formula & symmetry & case & functional & volume [Å³/atom] & experimental value \\
\hline
KCo$_{2}$P$_{2}$ & No. 139 & - & r2SCAN+rVV10 & 17.2 & - \\
BSe & Fm-3m & - & rev-vdW-DF2 & 13.0 & - \\
CaScSb & P4/nmm & - & PBEsol & 26.3 & - \\
KTl2InF4 & Pm & - & r2SCAN & 21.2 & - \\
moissanite-6H (SiC) & - & under biaxial strain of +3% in the (11$\bar{2}$0) plane & r2SCAN+D3(BJ) & 10.8 & unstrained SiC (6-layer polytype, P63mc): volume = 10.36 Å³/atom (diffraction) \\
PdCu2Sn4 & R-3m & - & r2SCAN & 20.4 & - \\
Al$_{4}$PAs$_{2}$Sb & No. 121 & - & r2SCAN & 23.7 & - \\
MgAg2Al2 & C2/m & at 3 GPa & PET-OMat-S (machine-learned potential) & 17.2 & - \\
Zr$_{6}$GaSi & No. 200 & - & PBEsol & 19.7 & - \\
VPd2Au & Fmmm & - & PBEsol & 14.7 & - \\
Mg2HfGeSe6 & R3 & - & HSE12s & 23.3 & - \\
beta-cristobalite SiO$_{2}$ & No. 122 & under biaxial strain of +4.5% in the (100) plane & OFR2 & 16.1 & unstrained SiO2 (P3121): volume = 12.56 Å³/atom (diffraction) \\
NaTlFe$_{2}$S$_{4}$ & No. 5 & - & PBEsol & 21.0 & - \\
InGa2AlSb4 & I-42m & - & TM & 29.9 & - \\
In$_{3}$BN$_{2}$P$_{2}$ & No. 115 & under biaxial strain of +1.5% in the (001) plane & r2SCAN & 17.0 & - \\
Pt$_{4}$AlGa$_{3}$ & No. 229 & - & PBEsol & 14.6 & - \\
LiI$_{2}$ & No. 2 & - & PBEsol & 35.9 & - \\
CoAl3 & P63/mmc & - & MS-B86bl & 14.0 & - \\
In$_{4}$PAs$_{3}$ & No. 115 & - & r2SCAN & 27.8 & - \\
AlB2-type MnB2 & P6/mmm & - & MACE-MPA-0 (machine-learned potential) & 7.1 & volume = 7.93 Å³/atom (diffraction) \\
CsCl-type NiMn & - & uniaxially strained by -0.8% along [110] & r2SCAN & 12.4 & unstrained NiMn (Pm-3m): volume = 13.23 Å³/atom (diffraction) \\
Ba$_{2}$LaNbO$_{6}$ & No. 12 & uniaxially strained by +1% along [100] & LC-ωPBE & 16.0 & unstrained Ba2LaNbO6 (C2/m): volume = 15.61 Å³/atom (300 K, diffraction) \\
CaMg$_{2}$PdPt & No. 63 & - & r2SCAN & 20.6 & - \\
ZrNb$_{2}$N & No. 129 & - & PBEsol & 15.0 & - \\